With GGA-PBE, we obtain for trigonal Se (P3121, trigonal) (remark: doubtful) a unit cell dimension a of 4.455 Å. In the lab, it shows a = 4.364, c = 4.959 Å (grey, hexagonal (A8), 293 K).
Calculations on C3Si7 (Imm2, orthorhombic) (P = 4 GPa) with GGA-PBEsol yield a unit cell dimension a of 3.248 Å, a lattice constant b of 3.428 Å, a length of lattice vector c of 24.77 Å, a density of 2.802 g/cm³, a ⟨d_NN⟩ of 2.013 Å and a shortest C–neighbor distance in the first coordination shell of 1.902 Å.
Calculations on NbO5Ta (Pmm2, orthorhombic) (biaxial ε_∥ = +1%, (100) plane) with GGA-PBE yield a unit cell dimension a of 3.828 Å, a lattice constant b of 13.20 Å, a length of lattice vector c of 3.991 Å, a density of 5.829 g/cm³, a ⟨d_NN⟩ of 1.884 Å and a shortest Nb–neighbor distance in the first coordination shell of 1.787 Å.
With GGA-PBE, we obtain for CaLu2ZrCu4 (R-3m) (+1.5% uniaxial strain along [0001]) a unit cell dimension a of 4.760 Å, a length of lattice vector c of 24.25 Å, a density of 7.701 g/cm³, a ⟨d_NN⟩ of 2.843 Å, a shortest Zr–neighbor distance in the first coordination shell of 2.789 Å and a maximum distance from Zr to its first-shell neighbors of 2.873 Å.
With GGA-PBEsol, we obtain for F3ISn2 (Cmcm, orthorhombic) (+1% strain applied along the [100] axis) a unit cell dimension a of 4.310 Å, a lattice constant b of 13.49 Å, a length of lattice vector c of 9.015 Å, a density of 5.341 g/cm³, a ⟨d_NN⟩ of 2.391 Å and a shortest I–neighbor distance in the first coordination shell of 3.497 Å. Experiment gives F3ISn2 (Cmcm) a = 4.371, b = 13.502, c = 9.34 Å (diffraction, on the paper's own axes).
With GGA-PBE, we obtain for AlGa3Sb4 (R3m, rhombohedral) (-1% strain applied along the [0001] axis) a unit cell dimension a of 4.412 Å, a length of lattice vector c of 42.55 Å, a density of 5.022 g/cm³, a ⟨d_NN⟩ of 2.679 Å, a shortest Al–neighbor distance in the first coordination shell of 2.685 Å and a maximum distance from Al to its first-shell neighbors of 2.691 Å.
With GGA-PBEsol, we obtain for InGaN2 (P3m1) a unit cell dimension a of 3.353 Å, a length of lattice vector c of 22.02 Å, a density of 6.585 g/cm³ and a ⟨d_NN⟩ of 2.018 Å.
Calculations on tetragonal CuZr2 with GGA-PBE yield a unit cell dimension a of 3.227 Å, a length of lattice vector c of 11.20 Å, a density of 7.005 g/cm³ and a ⟨d_NN⟩ of 2.863 Å. Experiment gives it a = 3.227, c = 11.206 Å (C11b).
Calculations on SnGe3Te4 (C2/m) (-3.6% uniaxial strain along [100]) with r²SCAN yield a unit cell dimension a of 13.72 Å, a lattice constant b of 4.345 Å, a length of lattice vector c of 7.535 Å, a density of 6.368 g/cm³, a ⟨d_NN⟩ of 2.958 Å and a shortest Ge–neighbor distance in the first coordination shell of 2.914 Å.
With GGA-PBE, we obtain for La2CrO6 (I-42m) (-0.5% biaxial strain in the (001) plane) a unit cell dimension a of 4.277 Å, a length of lattice vector c of 15.69 Å, a density of 4.926 g/cm³, a ⟨d_NN⟩ of 1.998 Å, a shortest La–neighbor distance in the first coordination shell of 2.429 Å and a maximum distance from La to its first-shell neighbors of 2.463 Å.
Calculations on calcite-type BInO3 with r²SCAN yield a unit cell dimension a of 4.841 Å, a length of lattice vector c of 15.51 Å, a density of 5.495 g/cm³ and a ⟨d_NN⟩ of 1.535 Å. Experiment gives it a = 4.78, c = 15.49 Å (G0_1 (calcite type)).
With GGA-PBE, we obtain for Fe21P6V2 (Fm-3m, cubic) a unit cell dimension a of 11.03 Å.